Simulation summary

1. In2VF6 in C2/m, spins alternating (110) planes: DFT-PBEsol volume 16.2 Å³ per atom
2. TiNi2Pt in P4/mmm, No. 123: N12 volume 12.5 Å³ per atom
3. pyrite-type SiO2 in Pa-3, No. 205: SOGGA11 volume 7.2 Å³ per atom [observed: SiO2 (P3221): volume = 13.03 Å³/atom (diffraction)]
4. Cr4RhPt in F-43m: DFT (r2SCAN) volume 12.3 Å³ per atom
5. Al8P5As3 in Amm2, No. 38, Amm2-type order, 54% pairs of dissimilar atoms: MACE-MPA-0 (machine-learned potential) volume 21.6 Å³ per atom
6. MnNiSb2 in P-3m1, No. 164: DFT (r2SCAN) (remark: not the ground state) volume 19.5 Å³ per atom
7. NbAu in P4/mmm, No. 123: LAK volume 18.2 Å³ per atom
8. CBrN in P4/nmm, No. 129, under 0.5 GPa pressure: rVV10 volume 21.0 Å³ per atom